## Hf2Ni2SnGe (P-4m2, No. 115)
r²SCAN+rVV10 results
volume: 17.4 Å³/atom

## GaZr6N4 (Cmcm, No. 63)
r2SCAN meta-GGA results
enthalpy of formation: -1.56 eV/atom

## NbCrSi (P-62m, No. 189)
r2SCAN meta-GGA results
ρ_calc: 6.52 g/cm3
decomposition energy ΔEd (compound minus competing phases): 29 meV atom⁻¹
atomization energy per atom: 5.33 eV/atom
electronic density of states at the Fermi level N(EF): 0.48 per eV per atom
lab value: density 6.6 g/cm³ (Fe2P type, direct density measurement)

## BaSr(TeO3)2(1 0 0) slab (P21, No. 4)
band alignment in G0W0 (on r²SCAN's bands) results
G₀W₀ ionization energy (IE) of the lowest-energy facet: 7.06 eV
G0W0 electron affinity of the most stable surface: 1.08 eV

## Ba2LaC10O3 (Pmmn, No. 59)
r2SCAN meta-GGA results
equilibrium crystal shape (ECS) elongation: 1.12
degree of flatness of the equilibrium particle shape: 6.42
percentage of total facet area from the dominant form in the equilibrium morphology: 71 %
mean specific surface energy of the Wulff polyhedron: 0.65 J/m2
formation energy of a 5 nm nanoparticle: -0.997 eV/atom

## Pb4La2O11 (P21/c)
r2SCAN meta-GGA results
calculated min. direct gap: 0.63 eV

## ZnAlBO4 (Pnma, No. 62)
HSE06 hybrid DFT results
volume: 8.8 Å³/atom

## MnFe3Co4 (Im-3m, No. 229)
r2SCAN meta-GGA results
average energy of a set of vacancies: 2.25 eV

## Cs2Sc6GeTe8 (P-31m)
r²SCAN+rVV10 results
volume: 32.8 Å³/atom

## BeSiP2 (Pna21), (320) surface
r²SCAN+rVV10 results
remark: may be polar
surface formation energy: 1.31 J/m2

## Li4Mg2Mn2Sc3AlO12 (C2, No. 5), neutral oxygen vacancy, O-rich
r²SCAN+U results
formation enthalpy: 6.82 eV

## LiY7Cu16O32 (P1, No. 1)
HSE06 hybrid DFT results
volume: 10.7 Å³/atom

## Hg2WMoO8 (Pc, No. 7), sodium at the mercury position
the study of a defect (r²SCAN, against HSE06's band edges, with one trapped carrier's self-interaction removed) results
formation energy of the defect with the Fermi level at mid-gap, under growth conditions that favour it: 0.80 eV

## Tb3SbSe3 (I4132, No. 214)
r²SCAN+rVV10 results
enthalpy of formation: -1.94 eV/atom

## BiS2 (Cmc21)
vdW-DF-cx results
interlayer slip barrier per unit area: 3.17 meV/Å^2

## ScTiN2 (P4/mmm, No. 123)
r2SCAN meta-GGA results
net magnetic moment μ: 0.00 μB/atom

## Mg5Mn2Fe3H20 (R3, No. 146)
r2SCAN meta-GGA results
net magnetic moment μ: 0.17 μB/atom

## K2B3C13 (P6/mmm, No. 191), compare: mixture
PBEsol against the same mixture relaxed again results
PBEsol decomposition energy ΔE_decomp (compound minus competing-phase mixture): 47 meV atom⁻¹

## anti-bixbyite magnesium phosphide
r²SCAN+rVV10 results
volume: 21.5 Å³/atom
lab value: volume 21.65 Å³/atom (diffraction)

## Sc17TaMo2TcO36 (P1)
r2SCAN meta-GGA results
decomposition energy ΔEd (compound minus competing phases): 16 meV atom⁻¹

## Mn13(As6O12)2(OH)14 (P-1, No. 2)
r²SCAN+U+rVV10 results
exfoliation energy per unit area: 11.2 meV/Å^2

## Ni13In9 (P-3m1, No. 164)
r2SCAN meta-GGA results
volume: 14.5 Å³/atom

## V4Os (R-3m, No. 166)
r2SCAN meta-GGA results
net magnetic moment μ: 0.00 μB/atom

## CuCo2O3(OH) (P21/m, No. 11)
r²SCAN+U results
volume: 8.8 Å³/atom